We ran GGA-PBEsol on ordered PbZr0.5Ti0.5O3 (P4/mmm) and found that its volume is 13 Å^3/atom.

We ran MACE-MPA-0 (machine-learned potential) on Ni11Si5 (Pm-3m) and found that its volume is 11 Å^3/atom.

We ran EAM (force field) on TiAg2Al (Fm-3m) and found that its volume is 18 Å^3/atom.

When LiCaLuF6 (P3) (uniaxial strain ∥ [1-100]: +0.8%) is calculated with r²SCAN, the volume is 11 Å^3/atom.

When TcAgF6 (R-3) is calculated with r²SCAN, the volume is 14 Å^3/atom.

When Ru3Ga (Fm-3m) is calculated with BEEF-vdW, the volume is 14 Å^3/atom.

Measurements on TiAl2 (Cmmm) at ambient pressure find a volume of 16.09 Å³/atom (diffraction). When h-TiAl2 (pressure: 4.5 GPa) is calculated with CHGNet 0.3.0 (machine-learned potential), the volume is 15 Å^3/atom.

When CrPtGa (P3m1) is calculated with r²SCAN, the volume is 15 Å^3/atom.

When Cd4HgSe2Te3 (R3m) (at 4 GPa) is calculated with PET-OMAD-S (machine-learned potential), the volume is 29 Å^3/atom.

When InAl3N3Sb (Cm) is calculated with PET-OMat-S (machine-learned potential), the volume is 16 Å^3/atom.

We ran CHGNet 0.3.0 (machine-learned potential) on VTaSiC3 (P3m1) (uniaxial strain ∥ [1-100]: +1%) and found that its volume is 12 Å^3/atom.

We ran vdW-DF3-opt1 on PdTa2O6 (Cmmm) and found that its volume is 12 Å^3/atom.

We ran MACE-MPA-0+D3(BJ) (machine-learned potential) on Cu2SiSe3 (Cc) and found that its volume is 20 Å^3/atom.

When ordered In0.75Al0.25P0.5Sb0.5 (P-4m2) is calculated with GGA-PBEsol, the volume is 28 Å^3/atom.

When Be4FeGe (F-43m) is calculated with r²SCAN, the volume is 9 Å^3/atom.

When ordered ScGa0.5Al1.5 (R-3m) is calculated with GGA-PBEsol, the volume is 17 Å^3/atom.

When unstrained Fe (Im-3m) is measured, the volume is 11.78 Å³/atom (diffraction). When hcp Fe (P63/mmc) (uniaxial strain ∥ [1-100]: +3%) is calculated with TM, the volume is 10 Å^3/atom.

We ran r²SCAN on Zr6GaP2 (P-62m) (+3% equibiaxial strain in (0001)) and found that its volume is 20 Å^3/atom.

When Sb5Te2 (I4/mmm) is calculated with r2SCAN+D3(BJ), the volume is 31 Å^3/atom.

We ran GGA-PBEsol on Zr3MoCN3 (P4/mmm) and found that its volume is 11 Å^3/atom.

We ran GGA-PBEsol on Ti2AuAg (Pmm2) and found that its volume is 16 Å^3/atom.

When VFeGaC (P-3m1) is calculated with r²SCAN, the volume is 11 Å^3/atom.

When Zr2Nb4TaMoGe4 (I4mm) is calculated with GGA-PBEsol, the volume is 17 Å^3/atom.

We ran GGA-PBEsol on ordered Nb2W2.5Mo0.5 (P4/mmm) and found that its volume is 16 Å^3/atom.